Calculated properties

crystal & symmetry & expt. & functional & volume [Å^3/atom] \\
\hline
Mg8In2Ga3 & Cmmm & - & DFT (r2SCAN) & 23 \\
NTi3Zn2 & P4132, #213 & - & DFT (r2SCAN) & 13 \\
ClO2SbV & P21/m, #11 & - & r²SCAN+U & 16 \\
Ag2O11Te4 & P-1, #2 & - & DFT (r2SCAN) & 13 \\
ordered BaCd0.5Zn0.5OSe & P3m1, #156 & - & DFT (r2SCAN) & 24 \\
Ge2Tc4Th & Cmmm, #65 & - & DFT (r2SCAN) & 17 \\
As4Cu3MgSr2 & P-4m2, #115 & - & DFT (r2SCAN) & 20 \\
RbTiSeS2 & P-1 & - & r²SCAN+rVV10 & 26 \\
InPd6Pt5 & Cmmm, #65 & - & DFT (r2SCAN) & 15 \\
MnNb4Ru3 & P4/mmm, #123 & - & DFT (r2SCAN) & 15 \\
YIrGa6 & P4/mmm & - & DFT (r2SCAN) & 18 \\
SSnY2 & R-3m, #166 & - & DFT (r2SCAN) & 26 \\
AlCCrTa & P63mc, #186 & - & DFT (r2SCAN) & 13 \\
Ag2Au4Pd5 & P-1, #2 & - & DFT (r2SCAN) & 16 \\
AlP2Pd8 & C2/m, #12 & - & DFT (r2SCAN) & 15 \\
alpha-Mn2O7V2 & - & Mn2O7V2 (C2/m): volume = 12.85 Å³/atom (diffraction) & r²SCAN+U & 13 \\
Mg2PdZn3 & R-3m, #166 & - & DFT (r2SCAN) & 16 \\
CuKSe3Ti & P21/m, #11 & - & DFT (r2SCAN) & 23 \\
ordered K0.5Na1.5Al2Se3 & C2/m, #12 & - & r²SCAN+rVV10 & 25 \\
BaTe3 & Pmm2, #25 & - & r²SCAN+rVV10 & 37 \\
AgLi2O12P4 & P-1, #2 & - & DFT (r2SCAN) & 12 \\
IrSiSr & Cmce, #64 & - & DFT (r2SCAN) & 24 \\
BaDy2MnO5 & Pnma, #62 & volume = 14.22 Å³/atom (diffraction) & r²SCAN+U & 14 \\
La5IrIn2 & Pbam & - & DFT (r2SCAN) & 32 \\
Ag4BaLa3 & P4/mmm, #123 & - & DFT (r2SCAN) & 29 \\
As6Cu7O24Pb2 & P-1, #2 & - & DFT (r2SCAN) & 12 \\
CuS5Sr2Zr & Cmc21, #36 & - & DFT (r2SCAN) & 22 \\
NbTe2 & Fmm2, #42 & NbTe2 (C2/m): volume = 26.20 Å³/atom (diffraction) & r²SCAN+rVV10 & 28 \\
CuPd8V2 & Immm, #71 & - & DFT (r2SCAN) & 15 \\
Sr4MgIn & C2/c & - & DFT (r2SCAN) & 45 \\
AgAuGaMg2 & P21/m, #11 & - & DFT (r2SCAN) & 18 \\
Lu(OH)2Cl & Pnma & volume = 11.40 Å³/atom (140 K, diffraction) & r²SCAN+rVV10 & 11 \\